{"compound": "Br1 Cl2 O1 Sb1", "space_group": "C2/m", "method": "r2SCAN+D3(BJ)", "ΔEf [eV atom⁻¹]": -0.93}
{"compound": "Cd2 Pb1 S3", "space_group": "Imm2", "system": "uniaxial strain ε = +3% along [001]", "method": "MACE-MPA-0 (machine-learned potential)", "cell volume per atom [A^3/atom]": 29.3}
{"compound": "As2 Bi1 Lu3", "space_group": "P-3m1", "method": "r2SCAN meta-GGA", "C33 [GPa]": 132.1, "C44 [GPa]": 66.40, "νH": 0.229, "longitudinal sound velocity vl (polycrystalline) [km/s]": 3.836, "transverse sound velocity vt of the polycrystalline aggregate [km/s]": 2.276, "elastic Debye temperature θD [K]": 256.8}
{"compound": "Nb1 O4 Y1", "space_group": "P2/c", "system": "at 2.5 GPa", "method": "r2SCAN meta-GGA", "cell volume per atom [A^3/atom]": 12.0, "measured": "Nb1 O4 Y1 (C2/c) at ambient pressure: volume = 12.22 Å³/atom (diffraction)"}
{"compound": "Hf2 In1 W1", "space_group": "P4/mmm", "method": "r2SCAN meta-GGA", "near-Fermi-level density of states (DOS, window half-width ≈ 0.2 eV) [states/eV per atom]": 0.450, "⟨vF⟩ [10⁵ m/s]": 4.977, "G_Hill [GPa]": 67.78, "VRH Young's modulus [GPa]": 175.3, "C11 [GPa]": 229.4, "C12 [GPa]": 111.6}
{"compound": "Ca1 Ru1 Si2", "space_group": "P4/mmm", "method": "PET-OMAD-S (machine-learned potential)", "bulk modulus K [GPa]": 112}
{"compound": "PtNiCuRu", "space_group": "Pmmm", "method": "HSE06 hybrid DFT", "near-Fermi-level density of states (DOS, window half-width ≈ 0.4 eV) [states/eV per atom]": 0.950, "maximum zone-centre phonon frequency ω_max of the modelled cell [cm⁻¹]": 285.9}
{"compound": "zinc-blende GaSb", "space_group": "F-43m", "method": "PET-OMat-S (machine-learned potential)", "cell volume per atom [A^3/atom]": 30.0}
{"compound": "LaAgCdP2", "space_group": "P3m1", "method": "SCAN+rVV10", "cell volume per atom [A^3/atom]": 22.1}
{"compound": "Au2 Pt3", "space_group": "P-3m1", "method": "MS0", "near-Fermi-level density of states (DOS, window half-width ≈ 0.2 eV) [states/eV per atom]": 0.888}
{"compound": "NiAs-type PtSn", "system": "(0001) plane strained biaxially by +1.5%, remaining dimensions unchanged", "method": "r2SCAN meta-GGA", "near-Fermi-level density of states (DOS, window half-width ≈ 0.2 eV) [states/eV per atom]": 0.361, "⟨vF⟩ [10⁵ m/s]": 10.12, "elastic strain energy [meV/atom]": 8.938, "average in-plane stress (tensile positive) [GPa]": 4.397}
{"compound": "Hf2 N3 Na1", "space_group": "P-3m1", "method": "r2SCAN meta-GGA", "ΔEf [eV atom⁻¹]": -1.76}
{"compound": "Cd1 Se1", "space_group": "P42/mnm", "system": "applied [110]–[001] shear of +2.4%", "method": "WC", "elastic strain energy [meV/atom]": 0.488, "shear stress [GPa]": 0.215}
{"compound": "Fe1 N4", "space_group": "P-1", "method": "r2SCAN meta-GGA", "lattice parameter a [angstrom]": 2.960, "cell length b [angstrom]": 3.747, "unit-cell parameter c [angstrom]": 3.768, "crystal density [g/cm³]": 4.985, "mean distance to the closest neighbouring atom [angstrom]": 1.448, "average distance between Fe and its 6 nearest neighbours [angstrom]": 1.972}
{"compound": "MgAg3B", "space_group": "P63/mmc", "method": "PET-OMAD-S (machine-learned potential)", "cell volume per atom [A^3/atom]": 15.3}
{"compound": "In5 Mg2 O2 Y1", "space_group": "I4/mmm", "method": "MACE-MPA-0 (machine-learned potential)", "bulk modulus K [GPa]": 33}